{"compound": "tetragonal strontium iron arsenide (SrFe2As2)", "space_group": "I4/mmm", "method": "PBE+U", "volume [Å³/atom]": 21.4, "experiment": "volume = 19.04 Å³/atom (diffraction)"}
{"compound": "Ba4Ge3S9Cl2", "space_group": "P63", "method": "r²SCAN", "volume [Å³/atom]": 28.6, "experiment": "volume = 27.96 Å³/atom (293 K, diffraction)"}
{"compound": "La3Ni", "space_group": "Pnma", "method": "r²SCAN", "volume [Å³/atom]": 30.5}
{"compound": "B2 ScPt", "method": "PET-OMat (a learned potential that was trained on PBE), at its own relaxed structure and not DFT's", "volume [Å³/atom]": 18.1, "experiment": "volume = 17.48 Å³/atom (diffraction)"}
{"compound": "hexagonal rhenium carbide (Re2C)", "space_group": "P6_3/mmc", "method": "B3LYP", "volume [Å³/atom]": 11.8}
{"compound": "Cr23C6", "space_group": "Fm-3m", "method": "BLYP", "volume [Å³/atom]": 10.5, "experiment": "volume = 10.41 Å³/atom (diffraction)"}
{"compound": "AlB2-type VB2", "method": "GGA-PBEsol", "volume [Å³/atom]": 7.7, "experiment": "volume = 7.93 Å³/atom (295 K, diffraction)"}
{"compound": "Cs2PdSe8", "space_group": "I41/acd", "method": "GGA-PBEsol", "volume [Å³/atom]": 32.4}
{"compound": "rock-salt ThC", "space_group": "Fm-3m", "method": "r2SCAN0", "volume [Å³/atom]": 19.4}
{"compound": "orthorhombic cesium copper chloride (Cs2CuCl4)", "space_group": "Pnma", "method": "BLYP", "volume [Å³/atom]": 38.1, "experiment": "volume = 32.86 Å³/atom (diffraction)"}
{"compound": "tetragonal iron germanide (FeGe2)", "space_group": "I4/mcm", "method": "r2SCAN+D3", "volume [Å³/atom]": 14.0}
{"compound": "Mo2S3", "space_group": "P21/m", "method": "r2SCAN0", "volume [Å³/atom]": 16.5, "experiment": "volume = 16.48 Å³/atom (diffraction)"}
{"compound": "ZnS2", "space_group": "Pa-3", "method": "rVV10", "volume [Å³/atom]": 18.3}
{"compound": "orthorhombic PbFeO(BO3)", "space_group": "Pnma", "method": "r2SCAN+rVV10", "volume [Å³/atom]": 12.3, "experiment": "volume = 12.43 Å³/atom (diffraction)"}
{"compound": "monoclinic strontium calcium tungsten oxide (Sr2CaWO6)", "space_group": "P2_1/c", "method": "PBE+U", "volume [Å³/atom]": 14.2, "experiment": "volume = 13.84 Å³/atom (293 K, diffraction)"}
{"compound": "PrScO3", "space_group": "Pnma", "method": "revTPSS", "volume [Å³/atom]": 13.1, "experiment": "volume = 13.01 Å³/atom (298 K, diffraction)"}
{"compound": "orthorhombic KCN", "space_group": "Pmmn", "method": "r2SCAN0", "volume [Å³/atom]": 22.5}
{"compound": "Sc5Ge3", "space_group": "P63/mcm", "method": "PET-OMATPES (a learned potential that was trained on r2SCAN), at its own relaxed structure and not DFT's", "volume [Å³/atom]": 20.2}
{"compound": "B2 ScIr", "method": "revTPSS", "volume [Å³/atom]": 16.3, "experiment": "volume = 16.48 Å³/atom (diffraction)"}
{"compound": "La4InSbS9", "space_group": "P41212", "method": "DFT-LDA", "volume [Å³/atom]": 23.5, "experiment": "volume = 24.90 Å³/atom (293 K, diffraction)"}
{"compound": "trirutile CoSb2O6", "method": "LAK", "volume [Å³/atom]": 11.6, "experiment": "volume = 11.14 Å³/atom (diffraction)"}
{"compound": "ThCr2Si2-type BaPd2As2", "space_group": "I4/mmm", "method": "GGA-PBEsol", "volume [Å³/atom]": 20.5}
{"compound": "rhombohedral neodymium aluminum oxide (NdAlO3)", "space_group": "R-3c", "method": "DFT-LDA", "volume [Å³/atom]": 10.2, "experiment": "volume = 10.69 Å³/atom (diffraction)"}
{"compound": "orthorhombic cesium copper iodide (CsCu2I3)", "space_group": "Cmcm", "method": "optB86b-vdW", "volume [Å³/atom]": 34.0, "experiment": "volume = 34.94 Å³/atom (diffraction)"}